At the r2SCAN meta-GGA level, CsVCl3 in P63/mmc shows a calculated bandgap energy of 2.63 eV. According to HSE06 hybrid DFT, tetragonal VRb3O4 in I-42m has a calculated bandgap energy of 5.11 eV. According to HSE06 hybrid DFT, rhombohedral Ag2SeCl6 in R-3 has a calculated bandgap energy of 3.19 eV. According to HSE06 hybrid DFT, tetragonal TaAg3Se4 in I-42m has a calculated bandgap energy of 1.69 eV. At the GGA-PBE level, YCuTe2 in P3m1 shows a calculated bandgap energy of 0.59 eV. Experimentally, YCuTe2 (low-temperature trigonal, P-3m1) has a band gap of 0.6 eV (ceramic). According to HSEsol, PbBr2 in P-3m1 has a calculated bandgap energy of 3.17 eV. When PbBr2 (Pnma) is measured, the band gap is 4.1 eV (8 K, two-photon excitation spectroscopy). According to HSE06 hybrid DFT, trigonal MnSb2O6 in P-31m has a calculated bandgap energy of 2.64 eV. In experiments on MnSb2O6 (P321), the band gap is 1.78 eV (nanostructure, photoacoustic spectroscopy). According to r²SCAN+rVV10, monoclinic TaCsSe5 in P21 has a calculated bandgap energy of 1.32 eV. At the GGA-PBE level, rhombohedral Ti2PTe2 in R-3m shows a calculated bandgap energy of 0.00 eV. Measurements on Ti2PTe2 (R-3m) find a band gap of 0 eV (rhombohedral tetradymite type, metallic, no gap). According to HSE06 hybrid DFT, Cs2CaTa2O7 in Fmm2 has a calculated bandgap energy of 3.88 eV. According to r2SCAN meta-GGA, tetragonal Cr5ZnS8 in I-4m2 has a calculated bandgap energy of 0.13 eV. At the HSE06 hybrid DFT level, tetragonal LuOF in P4/nmm shows a calculated bandgap energy of 6.25 eV.